* CaCo₄As₂ (space group P4₂/mnm): r²SCAN ρλ figure of merit along the worst transport axis 21.3 ×10⁻¹⁶ Ω m², charge-current spin polarization Pj 48 %
* ordered Cd₀.₅Zn₀.₅Se (space group R3m): HSE computed band-gap energy 1.73 eV; vs experiment: Cd0.5Zn0.5Se (alloy, F-43m): band gap 2.1 eV (experimental value quoted from Adachi's 2009 compilation)
* YHf3Pd12 (space group P4/mmm): r²SCAN Y 4d PDOS per atom integrated over occupied states 2.0, mean energy of the filled yttrium 4d states measured from the Fermi level -3.06 eV, Hf 5d PDOS per atom integrated over occupied states 2.7, mean energy of the filled hafnium 5d states measured from the Fermi level -3.50 eV, Pd 4d PDOS per atom integrated over occupied states 9.3, mean energy of the filled palladium 4d states measured from the Fermi level -3.37 eV
* ordered Sr₀.₅Ca₀.₅Au₅ (space group Pmmm): r²SCAN single-crystal elastic constant C11 179 GPa, single-crystal elastic constant C12 89.0 GPa, single-crystal elastic constant C13 85.2 GPa, single-crystal elastic constant C22 143 GPa, single-crystal elastic constant C23 80.0 GPa, single-crystal elastic constant C33 144 GPa